Calculated properties

Compound & Space group & System & Theory & Remark & Calculated direct gap E$_{g}$,dir [eV] & measured \\
\hline
AsSe$_{2}$S$_{3}$F & P1 & - & HSE06+D3(BJ) & doubtful: it relaxed to a cell whose proportions differ from the given one's by over 8% & 1.891 & - \\
Ba2BiTaO6 & R-3 & +2% biaxial strain in the (10-10) plane & HISS & doubtful: the cells may differ in a second way, such as a distortion that only some of them made, so their differences needn't come from the stated change & 4.011 & Ba2BiTaO6 (R-3): band gap 3.2 eV (film, 40 nm, optical absorption) \\
CdZn$_{7}$Se$_{2}$Te$_{6}$ & Pmm2 & (010) in-plane biaxial strain of -1.6% & HSEsol & - & 1.753 & - \\
alpha-CaF$_{2}$ & - & (110) in-plane biaxial strain of +3% & r2SCAN+D3(BJ) & - & 8.034 & unstrained CaF2 (Fm-3m): smallest direct gap 12.1 eV (far-UV reflectance) \\
NaMgVO$_{4}$ & Cmcm & - & HSE06 & - & 5.285 & - \\
Fr$_{5}$CuO$_{2}$Po & P4/mmm & - & PBEsol & doubtful: the gap is so narrow that the bands may be crossed or inverted & 0.150 & - \\
CsK$_{2}$BiF$_{6}$ & R3 & external pressure of 6 GPa & GW (G₀W₀@r2SCAN) & - & 7.794 & - \\
Cs2Na2Mg4As3P & I4mm & - & WC & - & 0.868 & - \\